With PET-OMAD-S (machine-learned potential), we obtain for Si3As4 (P-43m) a mean phonon thermal conductivity κ$_{ph}$ at a temperature of 300 K of 15.48 W/m·K and a mean phonon thermal conductivity κ$_{ph}$ at room temperature, excluding phonon-isotope scattering of 15.68 W/m·K. With PET-OMAD-S (machine-learned potential), we obtain for AlGaN$_3$Sc (Imm2) (pressure: 5 GPa) a mean phonon thermal conductivity κ$_{ph}$ at a temperature of 300 K of 10.24 W/m·K and a mean phonon thermal conductivity κ$_{ph}$ at room temperature, excluding phonon-isotope scattering of 10.27 W/m·K. With PET-OMAD-S (machine-learned potential), we obtain for CuP$_3$Si$_2$ (Imm2) (under biaxial strain of -1% in the (100) plane) a mean phonon thermal conductivity κ$_{ph}$ at a temperature of 300 K of 22.71 W/m·K and a mean phonon thermal conductivity κ$_{ph}$ at room temperature, excluding phonon-isotope scattering of 23.06 W/m·K. Calculations on Al$_2$InN$_4$Sc (R-3m) (pressure: 7.5 GPa) with DFT-PBEsol (remark: doubtful: the k-mesh, or the interpolation on it, may be too coarse) yield a mean phonon thermal conductivity κ$_{ph}$ at a temperature of 300 K of 15.82 W/m·K, a c-axis lattice thermal conductivity at room temperature of 9.429 W/m·K and a mean phonon thermal conductivity κ$_{ph}$ at room temperature, excluding phonon-isotope scattering of 15.84 W/m·K. With PET-MAD-S 1.6 (machine-learned potential), we obtain for InN$_3$ScY (P3m1) (under biaxial strain of -0.75% in the (10-10) plane) a mean phonon thermal conductivity κ$_{ph}$ at a temperature of 300 K of 9.999 W/m·K, an in-plane (⊥ c) lattice thermal conductivity at room temperature of 10.62 W/m·K, a c-axis lattice thermal conductivity at room temperature of 8.751 W/m·K and a mean phonon thermal conductivity κ$_{ph}$ at room temperature, excluding phonon-isotope scattering of 10.01 W/m·K. Calculations on Cd$_6$SeTe$_5$ (P3m1) with PET-OMat-S (machine-learned potential) yield a mean phonon thermal conductivity κ$_{ph}$ at a temperature of 300 K of 3.214 W/m·K, an in-plane (⊥ c) lattice thermal conductivity at room temperature of 3.204 W/m·K, a c-axis lattice thermal conductivity at room temperature of 3.235 W/m·K and a mean phonon thermal conductivity κ$_{ph}$ at room temperature, excluding phonon-isotope scattering of 3.252 W/m·K. Calculations on InAl2N3 (P-3m1) with PET-MAD-S 1.6 (machine-learned potential) yield a mean phonon thermal conductivity κ$_{ph}$ at a temperature of 300 K of 10.87 W/m·K, an in-plane (⊥ c) lattice thermal conductivity at room temperature of 11.01 W/m·K, a c-axis lattice thermal conductivity at room temperature of 10.58 W/m·K and a mean phonon thermal conductivity κ$_{ph}$ at room temperature, excluding phonon-isotope scattering of 10.88 W/m·K. Calculations on AsB$_2$P (P-4m2) (strained +4.5% in shear between [100] and [001]) with PET-MAD-S 1.6 (machine-learned potential) yield a mean phonon thermal conductivity κ$_{ph}$ at a temperature of 300 K of 342.3 W/m·K, an in-plane (⊥ c) lattice thermal conductivity at room temperature of 367.9 W/m·K, a c-axis lattice thermal conductivity at room temperature of 291.3 W/m·K and a mean phonon thermal conductivity κ$_{ph}$ at room temperature, excluding phonon-isotope scattering of 360.7 W/m·K. With PET-MAD-S 1.6 (machine-learned potential), we obtain for As$_2$Mg$_2$Zn (P3m1) (under biaxial strain of -0.75% in the (0001) plane) a mean phonon thermal conductivity κ$_{ph}$ at a temperature of 300 K of 1.868 W/m·K, an in-plane (⊥ c) lattice thermal conductivity at room temperature of 2.229 W/m·K, a c-axis lattice thermal conductivity at room temperature of 1.146 W/m·K and a mean phonon thermal conductivity κ$_{ph}$ at room temperature, excluding phonon-isotope scattering of 1.885 W/m·K. Calculations on magnesium carbonate (P321) (uniaxial [0001] strain of +1%) with PET-MAD-S 1.6 (machine-learned potential) yield a mean phonon thermal conductivity κ$_{ph}$ at a temperature of 300 K of 8.421 W/m·K, an in-plane (⊥ c) lattice thermal conductivity at room temperature of 8.954 W/m·K, a c-axis lattice thermal conductivity at room temperature of 7.356 W/m·K and a mean phonon thermal conductivity κ$_{ph}$ at room temperature, excluding phonon-isotope scattering of 8.506 W/m·K. Experiment gives unstrained MgCO3 (magnesite, R-3c) a thermal conductivity of 5.84 W/(m K) (293 K) and a thermal conductivity of 5.83 W/(m K) (polycrystal, 298 K). With DFT-PBEsol, we obtain for AlGaSb2 (R3m) (2 + 2 superlattice) a mean phonon thermal conductivity κ$_{ph}$ at a temperature of 300 K of 27.84 W/m·K, an in-plane (⊥ c) lattice thermal conductivity at room temperature of 29.53 W/m·K, a c-axis lattice thermal conductivity at room temperature of 24.47 W/m·K and a mean phonon thermal conductivity κ$_{ph}$ at room temperature, excluding phonon-isotope scattering of 28.34 W/m·K. With PET-OMAD-S (machine-learned potential), we obtain for Mg$_3$O$_4$Zn (P4/nmm) (under biaxial strain of -1.5% in the (001) plane) a mean phonon thermal conductivity κ$_{ph}$ at a temperature of 300 K of 17.45 W/m·K, an in-plane (⊥ c) lattice thermal conductivity at room temperature of 19.76 W/m·K, a c-axis lattice thermal conductivity at room temperature of 12.84 W/m·K and a mean phonon thermal conductivity κ$_{ph}$ at room temperature, excluding phonon-isotope scattering of 18.26 W/m·K. Calculations on BeO (F-43m) with PET-OMat-S (machine-learned potential) yield a mean phonon thermal conductivity κ$_{ph}$ at a temperature of 300 K of 347.8 W/m·K and a mean phonon thermal conductivity κ$_{ph}$ at room temperature, excluding phonon-isotope scattering of 356.4 W/m·K. As measured, BeO (P63mc) has a thermal conductivity of 2.5 W/(cm K) (approximate). With PET-MAD-S 1.6 (machine-learned potential), we obtain for ScInAlN3 (P3m1) (-1.5% uniaxial strain along [1-100]) a mean phonon thermal conductivity κ$_{ph}$ at a temperature of 300 K of 9.624 W/m·K, an in-plane (⊥ c) lattice thermal conductivity at room temperature of 9.720 W/m·K, a c-axis lattice thermal conductivity at room temperature of 9.430 W/m·K and a mean phonon thermal conductivity κ$_{ph}$ at room temperature, excluding phonon-isotope scattering of 9.631 W/m·K. With PET-OMAD-S+D3(BJ) (machine-learned potential), we obtain for SrMg2N2 (P-3m1) (-1% biaxial strain in the (0001) plane) a mean phonon thermal conductivity κ$_{ph}$ at a temperature of 300 K of 13.23 W/m·K, an in-plane (⊥ c) lattice thermal conductivity at room temperature of 15.20 W/m·K, a c-axis lattice thermal conductivity at room temperature of 9.287 W/m·K and a mean phonon thermal conductivity κ$_{ph}$ at room temperature, excluding phonon-isotope scattering of 13.50 W/m·K. Calculations on AlNaSe$_2$ (I4/mcm) with PET-OMAD-S (machine-learned potential) yield a mean phonon thermal conductivity κ$_{ph}$ at a temperature of 300 K of 1.658 W/m·K, an in-plane (⊥ c) lattice thermal conductivity at room temperature of 0.780 W/m·K, a c-axis lattice thermal conductivity at room temperature of 3.414 W/m·K and a mean phonon thermal conductivity κ$_{ph}$ at room temperature, excluding phonon-isotope scattering of 1.672 W/m·K. With PET-MAD-S 1.6 (machine-learned potential), we obtain for HfMgN$_2$ (R-3m) a mean phonon thermal conductivity κ$_{ph}$ at a temperature of 300 K of 19.11 W/m·K, an in-plane (⊥ c) lattice thermal conductivity at room temperature of 20.96 W/m·K, a c-axis lattice thermal conductivity at room temperature of 15.40 W/m·K and a mean phonon thermal conductivity κ$_{ph}$ at room temperature, excluding phonon-isotope scattering of 19.45 W/m·K. Calculations on Ge$_4$Si (R3m) with PET-OMat-S (machine-learned potential) yield a mean phonon thermal conductivity κ$_{ph}$ at a temperature of 300 K of 34.67 W/m·K, an in-plane (⊥ c) lattice thermal conductivity at room temperature of 39.70 W/m·K and a mean phonon thermal conductivity κ$_{ph}$ at room temperature, excluding phonon-isotope scattering of 39.55 W/m·K. With PET-MAD-S 1.6 (machine-learned potential), we obtain for Cu2SnS3 (Imm2) a mean phonon thermal conductivity κ$_{ph}$ at a temperature of 300 K of 5.324 W/m·K and a mean phonon thermal conductivity κ$_{ph}$ at room temperature, excluding phonon-isotope scattering of 5.362 W/m·K. Experiment gives Cu2SnS3 (phase not stated) a thermal conductivity of 2.8 W/(m K) (sample with excess S). Calculations on 2H-zinc(II) sulfide (uniaxial [1-100] strain of +2.25%) with DFT (r2SCAN) yield a mean phonon thermal conductivity κ$_{ph}$ at a temperature of 300 K of 31.38 W/m·K, an in-plane (⊥ c) lattice thermal conductivity at room temperature of 31.23 W/m·K, a c-axis lattice thermal conductivity at room temperature of 31.66 W/m·K and a mean phonon thermal conductivity κ$_{ph}$ at room temperature, excluding phonon-isotope scattering of 34.07 W/m·K. As measured, unstrained ZnS (F-43m) has a thermal conductivity of 27 W/(m K) (m-ZnS grade). As measured, unstrained ZnS (phase not stated) has a thermal conductivity of 27 W/(m K) (grade ZnS(m)). As measured, unstrained ZnS (wurtzite, P63mc) has a thermal conductivity of 27 W/(m K) (in the basal plane). With DFT (r2SCAN), we obtain for SiSn (Iba2) (remark: doubtful: two programs disagree under PBEsol; metallic, and in good metals electrons carry most of the heat; the lattice part leaves out scattering by electrons, so may be too high) a mean phonon thermal conductivity κ$_{ph}$ at a temperature of 300 K of 8.823 W/m·K. With DFT (r2SCAN), we obtain for rhombohedral copper scandium oxide a mean phonon thermal conductivity κ$_{ph}$ at a temperature of 300 K of 25.57 W/m·K, an in-plane (⊥ c) lattice thermal conductivity at room temperature of 21.61 W/m·K, a c-axis lattice thermal conductivity at room temperature of 33.49 W/m·K and a mean phonon thermal conductivity κ$_{ph}$ at room temperature, excluding phonon-isotope scattering of 26.23 W/m·K. Calculations on Ga$_2$PSb (P-4m2) with DFT-PBEsol yield a mean phonon thermal conductivity κ$_{ph}$ at a temperature of 300 K of 23.15 W/m·K, an in-plane (⊥ c) lattice thermal conductivity at room temperature of 24.53 W/m·K, a c-axis lattice thermal conductivity at room temperature of 20.40 W/m·K and a mean phonon thermal conductivity κ$_{ph}$ at room temperature, excluding phonon-isotope scattering of 23.83 W/m·K. Calculations on Be3ZnSe4 (P-43m) (at 12 GPa) with PET-OMAD-S (machine-learned potential) yield a mean phonon thermal conductivity κ$_{ph}$ at a temperature of 300 K of 32.91 W/m·K and a mean phonon thermal conductivity κ$_{ph}$ at room temperature, excluding phonon-isotope scattering of 37.25 W/m·K. Calculations on Be$_3$S$_8$Zn$_5$ (P3m1) with DFT (r2SCAN) (remark: doubtful) yield a mean phonon thermal conductivity κ$_{ph}$ at a temperature of 300 K of 16.04 W/m·K and a c-axis lattice thermal conductivity at room temperature of 12.67 W/m·K. Calculations on MgO$_2$Zn (P4/nmm) (pressure: 4.5 GPa) with DFT (r2SCAN) yield a mean phonon thermal conductivity κ$_{ph}$ at a temperature of 300 K of 18.75 W/m·K, an in-plane (⊥ c) lattice thermal conductivity at room temperature of 20.62 W/m·K and a mean phonon thermal conductivity κ$_{ph}$ at room temperature, excluding phonon-isotope scattering of 19.19 W/m·K. Calculations on barium zinc oxide (Cmcm) (under biaxial strain of +2% in the (010) plane) with DFT (r2SCAN) yield a mean phonon thermal conductivity κ$_{ph}$ at a temperature of 300 K of 4.022 W/m·K and a mean phonon thermal conductivity κ$_{ph}$ at room temperature, excluding phonon-isotope scattering of 4.043 W/m·K. With PET-MAD-S 1.6 (machine-learned potential), we obtain for MgSSeZn (Pmm2) (pressure: 0.5 GPa) a mean phonon thermal conductivity κ$_{ph}$ at a temperature of 300 K of 17.78 W/m·K and a mean phonon thermal conductivity κ$_{ph}$ at room temperature, excluding phonon-isotope scattering of 18.96 W/m·K. With DFT (r2SCAN), we obtain for Mg$_6$O$_7$Zn (I4/mmm) (under biaxial strain of +0.8% in the (110) plane) a mean phonon thermal conductivity κ$_{ph}$ at a temperature of 300 K of 20.84 W/m·K, an in-plane (⊥ c) lattice thermal conductivity at room temperature of 24.57 W/m·K and a mean phonon thermal conductivity κ$_{ph}$ at room temperature, excluding phonon-isotope scattering of 21.91 W/m·K. With PET-OMAD-S (machine-learned potential), we obtain for famatinite Cu$_3$S$_4$Sb a mean phonon thermal conductivity κ$_{ph}$ at a temperature of 300 K of 6.066 W/m·K, an in-plane (⊥ c) lattice thermal conductivity at room temperature of 6.309 W/m·K, a c-axis lattice thermal conductivity at room temperature of 5.582 W/m·K and a mean phonon thermal conductivity κ$_{ph}$ at room temperature, excluding phonon-isotope scattering of 6.113 W/m·K. Measurements on it find a thermal conductivity of 2.7 W/(m K) (famatinite, 300 K), a thermal conductivity of 2.7 W/(m K) (300 K) and a thermal conductivity of 3.96 W/(m K) (polycrystal, 300 K). Calculations on P$_2$SrZn$_2$ (P-3m1) (pressure: 6 GPa) with PET-MAD-S 1.6 (machine-learned potential) yield a mean phonon thermal conductivity κ$_{ph}$ at a temperature of 300 K of 14.87 W/m·K, an in-plane (⊥ c) lattice thermal conductivity at room temperature of 16.55 W/m·K, a c-axis lattice thermal conductivity at room temperature of 11.53 W/m·K and a mean phonon thermal conductivity κ$_{ph}$ at room temperature, excluding phonon-isotope scattering of 16.28 W/m·K. Calculations on rock-salt CaTe (Fm-3m) (-2.4% biaxial strain in the (001) plane) with PET-OMat-S (machine-learned potential) yield a mean phonon thermal conductivity κ$_{ph}$ at a temperature of 300 K of 11.31 W/m·K, an in-plane (⊥ c) lattice thermal conductivity at room temperature of 12.78 W/m·K, a c-axis lattice thermal conductivity at room temperature of 8.362 W/m·K and a mean phonon thermal conductivity κ$_{ph}$ at room temperature, excluding phonon-isotope scattering of 11.79 W/m·K.